DFT results

LaNi6Ge4 (space group P-6m2, no. 187), As at the Ge position (9-fold site), 1/12 substitution by SOGGA => ΔE_sub 0.00 eV
Cs2TaBr6 (space group Fm-3m, no. 225) by LDA => N(E) within ~0.4 eV of EF 0.774 states/eV per atom
Ti2Ni3Cu3 (space group R32), (10-10) surface, 3.9 Å film by SOGGA (remark: doubtful: it includes the strain energy of another functional's geometry) => surface formation energy 2.30 J m-2
Au2InSn3 (space group P-6m2), Zn substituting for Au (next to 1 Au, 1 In and 6 Sn), 1 in 12 by HSE (remark: doubtful: it includes the strain energy of another functional's geometry) => ΔE_sub 0.31 eV
TiV5 (space group C2/m), Hf substituting for Ti, 1 in 4 by r²SCAN => ΔE_sub 0.44 eV
WRhNi6 (space group I4/mmm, no. 139) by r2SCAN+SOC => magnetization M 0.25 μB/atom
HgPH3 (space group P21/m, no. 11), ultrathin sheet, 1-layer-thick film by rVV10 => electron affinity 3.11 eV
Ti2Pt2S5O3 (space group Cm, no. 8) by r²SCAN (remark: doubtful: the cell and its end members may not have kept one structure) => mixing enthalpy with respect to I41md TiPtO4 and I41md TiPtS4 -10.05 meV/atom
Zr2BiO2 (space group I4/mmm, no. 139), neutral Zr-on-Bi antisite defect, 25-atom supercell by GGA-PBEsol => N(E) within ~0.4 eV of EF 0.484 states/eV per atom
hcp barium(10-10) (space group P63/mmc, no. 194), slab thickness = 15.0 Å by HSE03 => computed band gap 0.00 eV [expt.: bulk Ba (Im-3m): band gap = 0 eV (a metal, no gap)]
MgNi2In(10-10) (space group P63/mmc, no. 194), slab thickness = 11.1 Å by HSEsol => computed band gap 0.00 eV
GdRhSi (space group Pnma) by HISS => N(E) within ~0.4 eV of EF 0.326 states/eV per atom, electron spin polarization in an energy window around EF 7.87 %, maximum local spin moment 7.139 μB
CdZn2Se3, ultrathin sheet by EV93 => ionization energy 5.69 eV
Ta4NbW11 (space group P-4m2, no. 115), neutral W vacancy (site 3 of 7), 32-atom cell, μi = μi(pure element) by SevenNet-l3i5 (machine-learned potential) => defect formation enthalpy ΔHf 3.84 eV
uranium trisilicide(311) (space group Pm-3m, no. 221), slab thickness = 12.0 Å by GGA-PBEsol => electron work function 3.97 eV
Mn2Zn5, (001) slab, film thickness ca. 10 Å, Miller–Bravais indices {11-23} in the hexagonal parent, Ni substitution at the outermost Mn positions by LDA => N(E) within ~0.2 eV of EF 0.559 states/eV per atom, electron spin polarization in an energy window around EF -29.87 %, maximum local spin moment 2.896 μB
Mg5Au4Ge (space group P4/mmm, no. 123), neutral Mg vacancy (site 3 of 3), 40-atom supercell by GGA-PBEsol => N(E) within ~0.4 eV of EF 0.281 states/eV per atom
Be2GeSiAs4 (space group I-4, no. 82) by SCAN => ΔHf -0.27 eV atom⁻¹
3R-copper aluminum oxide, In at the Cu position, 1/7 substitution by optB86b-vdW (remark: doubtful: it includes the strain energy of another functional's geometry) => ΔE_sub 0.79 eV
TiNbZn2 (space group P4/mmm, no. 123), neutral C interstitial, 32-atom cell, μi = μi(pure element) by LDA (remark: doubtful: it includes the strain energy of another functional's geometry) => defect formation enthalpy ΔHf -0.46 eV
V2Pt (space group I4/mmm, no. 139) by r²SCAN => N(E) within ~0.2 eV of EF 1.134 states/eV per atom, average electron speed at the Fermi level 2.985 10⁵ m/s
VTaO4 (space group I-4m2, no. 119), Ti at the vanadium position, 1/5 substitution by GGA-PBEsol => N(E) within ~0.4 eV of EF 0.448 states/eV per atom, electron spin polarization in an energy window around EF 85.47 %, net spin magnetization integrated over the cell 8.402 μB, maximum local spin moment 1.606 μB
Cs2MnCl6(110) (space group Fm-3m, no. 225), slab thickness = 3.6 Å by PBEsol+SOC => magnetization M 0.33 μB/atom
Au6In2Sn(100) (space group C2/m, no. 12), slab thickness = 8.7 Å by GGA-PBEsol => surface formation energy 0.81 J m-2